Simulation summary

Calculations on Mg₃ZnO₄ in C2/m with PBEsol (remark: without LO-TO splitting) yield a highest-frequency Γ mode without LO–TO splitting of 550 1/cm.
With OFR2, we obtain for AlB₂P₃ in P3m1 (+0.75% uniaxial strain along [0001]) an energy relative to the unstrained structure of 0.697 meV atom⁻¹ and a uniaxial stress σ (positive in tension) of 2.229 GPa.
With PBEsol, we obtain for YAlO₃ in Pnma (at 6 GPa) a frequency of the lowest Γ-point optical mode (negative values denote imaginary frequencies) of 134.3 1/cm, a mean electronic dielectric constant ε_∞ of 4.158 and an orientationally averaged refractive index in the long-wavelength limit of 2.039. Experiment gives YAlO3 (Pnma) at ambient pressure a refractive index of 1.938 (at 589 nm). Experiment gives YAlO3 (orthorhombic distorted perovskite (Pbnm), Pnma) at ambient pressure an electronic permittivity of 3.7 (single crystal, along c, 300 K, spectroscopic ellipsometry).
Calculations on Fr2Rb2Cu3AgTe4 in Cm with r²SCAN yield a cell volume per atom of 34.0 Å³ per atom.
Calculations on AgSnGaF6 in P312 with PBEsol yield a cell volume per atom of 15.1 Å³ per atom.
Calculations on beta-Al₂TiO₅ in Cmcm (+1.2% uniaxial strain along [010]) with LDA yield a computed VBM–CBM gap of 2.95 eV.
With PBEsol, we obtain for Ga₄Se₃S₅ in P1 (+2.4% biaxial strain in the (001) plane, other dimensions held) an energy relative to the unstrained structure of 5.679 meV atom⁻¹ and a mean biaxial stress (tension positive) of 1.556 GPa.
With r²SCAN, we obtain for AsO₂ in C2/c an average distance from the As site to the atoms in its nearest-neighbour shell of 1.883 Å.
Calculations on ScInAl₂N₄ in C2/m with PET-OMat-S+D3(BJ) (machine-learned potential) yield a formation energy of -1.10 eV atom⁻¹.
Calculations on Sc₃CoPd₂ in P4/mmm with PBEsol+DMFT yield a largest long-lived d-shell local moment in the paramagnetic state of 0.308 μ_B, a highest instantaneous on-site magnetic moment of the d electrons of 1.440 μ_B and a quasiparticle mass enhancement of 1.263.
With r²SCAN, we obtain for TaPtCuZn in F-43m a cell parameter a of 6.166 Å, a mass density of 14.31 g/cm^3 and a mean nearest-neighbour distance of 2.670 Å.
With PBEsol+U, we obtain for LiBa₂CuO₄ in P4/mmm a cell volume per atom of 14.8 Å³ per atom.